Simulation summary

With GGA-PBEsol, we obtain for CrGe2 (space group P6222, No. 180) a lowest zone-center optical phonon frequency (negative if imaginary) of 119.7 1/cm.

Calculations on K3Ag3Sb2 (space group R-3m, No. 166) with GGA-PBEsol yield a conduction-band effective mass of 0.24 m_e.

Calculations on Ag3Al (space group R-3m, No. 166) with HSE12s yield a theoretical VBM–CBM gap of 0.00 eV.

With GGA-PBEsol, we obtain for Ti4InSnC2 (space group P-6m2, No. 187) (remark: without LO-TO splitting) a highest optical phonon frequency at Γ of 639 1/cm.

Calculations on HgTl2PbCl4 (space group C2/m) (-3% biaxial strain in the (100) plane) with r²SCAN (remark: without LO-TO splitting) yield a highest optical phonon frequency at Γ of 202 1/cm.

With GGA-PBEsol, we obtain for CsY2TlSe4 (space group P-6m2, No. 187) (ε = +1% along [0001], all other strain components zero) a lowest zone-center optical phonon frequency (negative if imaginary) of 35.75 1/cm, an average ε∞ of 6.945, a directionally averaged long-wavelength refractive index of 2.635 and a Δn (ne − no) of -0.084.

Calculations on Na3MoO3F3 (space group R3, No. 146) (-4.5% (0001) biaxial strain, out-of-plane dimension fixed) with mTASK yield a theoretical minimum direct band gap of 5.524 eV.

Calculations on Mn4FeNi3 (space group Fmm2, No. 42) with GGA-PBEsol (remark: doubtful) yield a magnetic moment per atom of 0.08 μB/atom.

With PET-MAD-S 1.6 (machine-learned potential), we obtain for ordered GaP0.2Sb0.8 (space group Imm2, No. 44) a G_VRH of 33.61 GPa, a Young's modulus (Voigt–Reuss–Hill average) of 83.21 GPa, a ν (Hill average) of 0.238, a HV (empirical estimate) of 5.075 GPa, a polycrystalline longitudinal sound velocity of 4.279 km/s and a S-wave velocity of the polycrystalline material of 2.509 km/s.

With rVV10, we obtain for Al2SeSCl2 (space group P-1, No. 2) (remark: doubtful) a conduction-band effective mass of 0.46 m_e.

With HSE, we obtain for SrAuZnSi2 (space group I-4m2, No. 119) a theoretical VBM–CBM gap of 0.00 eV.

With rVV10, we obtain for W4S2TeSe5 (space group Cm, No. 8) (remark: doubtful: it relaxed to a cell whose proportions differ from the given one's by over 8%) a ΔEf of -0.49 eV per atom.

With r²SCAN, we obtain for Zn2Pb3S3Se2 (space group R-3m) (remark: without LO-TO splitting) a highest optical phonon frequency at Γ of 249 1/cm.

Calculations on RbMgSbCl6 (space group P312) with HSE yield a ΔEf of -1.55 eV per atom.

Calculations on K2Na2HgAs2 (space group R-3m, No. 166) with GGA-PBEsol (remark: doubtful) yield an average ε∞ of 5.668 and a directionally averaged long-wavelength refractive index of 2.381.

Calculations on Al2InGaPSb3 (space group Amm2, No. 38) with GGA-PBEsol yield a bulk modulus B of 53 GPa.

With DFT-LDA, we obtain for YCuC2 (space group Amm2, No. 38) a ΔEf of -0.09 eV per atom.

Calculations on GeCrTe3 (space group R-3, No. 148) with N12-SX yield a theoretical VBM–CBM gap of 0.87 eV. Measurements on it find a band gap of 0.6 eV (indirect, approximate).

Calculations on NbRuPdCu (space group Pmmm, No. 47) with MACE-MPA-0 (machine-learned potential) yield a lowest zone-center optical phonon frequency (negative if imaginary) of 128.3 1/cm.

With DFT-LDA, we obtain for WCuNi2 (space group I-4m2, No. 119) a density of states within about 0.2 eV of the Fermi energy of 0.948 states/eV per atom and a ⟨vF⟩ of 2.177 10⁵ m/s.

With HSE, we obtain for Ag2CdSnBr6 (space group R3) a theoretical VBM–CBM gap of 2.98 eV.

Calculations on Pd4Au (space group Immm, No. 71) (+1.5% biaxial strain parallel to (010)) with EAM (force field) yield a lowest zone-center optical phonon frequency (negative if imaginary) of 61.88 1/cm.

Calculations on Ba2CuO3 (space group Immm, No. 71) with GGA-PBEsol yield a lowest zone-center optical phonon frequency (negative if imaginary) of 88.66 1/cm.

Calculations on Ga2SiTe (space group I-42d) with HSE yield a theoretical minimum direct band gap of 1.580 eV.

With rSCAN, we obtain for Cr2Mn3Al (space group P4/mmm) (at 5 GPa) a theoretical VBM–CBM gap of 0.00 eV.

With HISS+SOC, we obtain for AlTaPt2 (space group Pmm2, No. 25) (cell parameters taken from MgTaPt2) a density of states within about 0.2 eV of the Fermi energy of 0.290 states/eV per atom and a ⟨vF⟩ of 6.797 10⁵ m/s.

Calculations on BaRuTe (space group P-6m2, No. 187) with PET-OMat-S (machine-learned potential) (remark: without LO-TO splitting) yield a highest optical phonon frequency at Γ of 206 1/cm.

Calculations on B2PSb (space group I-42d) with GGA-PBEsol yield a cell volume per atom of 14.3 Å^3/atom.

With r²SCAN, we obtain for Ca4Sn2SeS7 (space group Pm, No. 6) (remark: without LO-TO splitting) a highest optical phonon frequency at Γ of 329 1/cm.

Calculations on SrSi2-type barium silicide (-1% biaxial strain parallel to (111)) with SG4 yield a cell volume per atom of 24.0 Å^3/atom. Measurements on unstrained BaSi2 (P-3m1) find a volume of 25.20 Å³/atom (diffraction).

Calculations on BaMgAl3 (space group I-4m2, No. 119) (uniaxial strain ε = +1% along [100]) with optB88-vdW yield a density of states within about 0.2 eV of the Fermi energy of 0.367 states/eV per atom, an elastic strain energy of 0.549 meV atom⁻¹ and a uniaxial stress (tension positive) of 0.681 GPa.

With PET-OMat-S (machine-learned potential), we obtain for MgCu2Ga2S5 (space group Cm, No. 8) a cell volume per atom of 19.9 Å^3/atom.